Simulation summary

Within HSE06, Br2FeI2Li in C2 (-0.75% biaxial strain in the (001) plane) is found to have a hole mass (harmonic mean over directions) of 2.333 m_e, a largest spin moment on one atom of 3.961 μB, an energy relative to the unstrained cell of 0.130 meV/atom and a mean in-plane stress, positive in tension of -0.080 GPa.
AgFe2GaTe4 in C2 was studied in r²SCAN, where its net magnetic moment equals 0.95 μB per atom.
Within SevenNet-l3i5 (machine-learned potential), MgNiO6Sn2 in R3 is found to have a lowest optical phonon at the zone centre (negative if imaginary) of 131.4 cm⁻¹.
KSrAs in P4/nmm was studied in LDA (remark: without LO-TO splitting), where its highest zone-center phonon frequency equals 166 cm⁻¹.
Within HSE06+D3(BJ), tantalum diselenide in R3m (at 6 GPa) is found to have a density of states within about 0.2 eV of the Fermi level of 0.579 states/eV per atom, a mean Fermi velocity of 3.889 10⁵ m/s, a shear modulus (Hill average) of 60.22 GPa, a Young's modulus (Hill average) of 149.8 GPa, an elastic constant C11 of 221.6 GPa and an elastic constant C12 of 70.68 GPa.
Mg2O7Zn5 in Imm2 was studied in HSE06 (remark: doubtful: it includes the strain energy of another functional's geometry), where its formation energy equals -1.89 eV per atom.
Within r²SCAN, CsTe5UZr in Pmma (remark: doubtful) is found to have a net magnetic moment of 0.26 μB per atom.
Within HSE03, HfTi2PdNi3As4 in Pm is found to have a volume of 15.5 Å³ per atom.
Within r²SCAN, uranium diantimonide in P4/nmm (remark: doubtful: the cells may be in different spin or electronic states, so their differences needn't come from the stated change) is found to have a reflectance at 589 nm of 49.89 %, a refractive index at 589 nm of 3.457, an extinction coefficient at 589 nm of 2.780, a refractive index at 193 nm of 1.554 and an extinction coefficient at 193 nm of 2.766.
Within r²SCAN, BInIr2 in Cmcm is found to have a density of 15.32 g/cm³, a mean distance to the nearest neighbour of 2.363 Å, a lattice constant a of 2.919 Å, a lattice constant b of 13.12 Å, a lattice constant c of 5.773 Å and a mean distance from the In site to its 13 nearest neighbours of 2.906 Å.
Within r²SCAN, AsCu3Se4 in Pc is found to have a formation energy of -0.15 eV per atom. Measurements on AsCu3Se4 (I-42m) find a formation enthalpy of -146.3 kJ/mol (powder, 298 K, EMF).
Within r²SCAN, Sc3Pd in Cmcm is found to have a formation energy of -0.47 eV per atom.
Ga4InN2P2Sb in Cm (at 2.5 GPa) was studied in PET-OMAD-S (machine-learned potential), where its volume equals 17.8 Å³ per atom.
pyrochlore Lu2O7V2 (at 4 GPa) was studied in AM05, where its density of states within about 0.4 eV of the Fermi level equals 0.481 states/eV per atom, its spin polarisation near the Fermi level equals 97.72 % and its largest spin moment on one atom equals 0.987 μB. As measured, Lu2O7V2 (Fd-3m) at ambient pressure has an ordered moment of 0.97 μB (powder, for V, 5 K, SQUID saturation moment per V).
Within HSE06, BeCd3TeS3 in Amm2 (on the lattice of BeHg3TeS3) is found to have a mean distance to the nearest neighbour of 2.375 Å and a mean distance from the Cd site to its 4 nearest neighbours of 2.603 Å.
Sb4Se2S3 in C2/c was studied in HSE06+D3(BJ) (remark: doubtful), where its extinction coefficient at 589 nm equals 0.608.
ScPt2Al in Fm-3m was studied in r²SCAN, where its density of states within about 0.2 eV of the Fermi level equals 0.415 states/eV per atom and its mean Fermi velocity equals 7.766 10⁵ m/s.
Ge4Pt2Ta3Zr in Cm was studied in HSE06, where its density of states within about 0.2 eV of the Fermi level equals 0.286 states/eV per atom.
Within r²SCAN, eta2-AlCu in C2/m (+2.25% biaxial strain in the (001) plane) is found to have a density of states within about 0.2 eV of the Fermi level of 0.198 states/eV per atom and a mean in-plane stress, positive in tension of 5.174 GPa.
AuCuInPd in Pmmm (at 4.5 GPa) was studied in r²SCAN, where its lattice constant a equals 3.821 Å, its lattice constant b equals 3.949 Å, its lattice constant c equals 4.136 Å, its density equals 12.82 g/cm³, its mean distance to the nearest neighbour equals 2.747 Å and its shortest distance from Pd to its first shell of neighbours equals 2.747 Å.
FeGa5Os4 in P4/mmm was studied in r²SCAN, where its net magnetic moment equals 0.24 μB per atom.
Within r²SCAN, Al2Li2S3Se in P1 (P1 order with 58% unlike pairs) is found to have a formation energy of -1.36 eV per atom.
Ca2GeSiSr2 in P-4m2 was studied in HSE12s, where its volume equals 34.2 Å³ per atom.
Within GGA-PBEsol, La3Ga in P4/mmm is found to have an elastic constant C13 of 31.36 GPa, an elastic constant C33 of 35.81 GPa, an elastic constant C44 of 33.05 GPa, a Poisson's ratio (Hill average) of 0.292, a longitudinal speed of sound in a polycrystal of 2.894 km/s and a transverse speed of sound in a polycrystal of 1.569 km/s.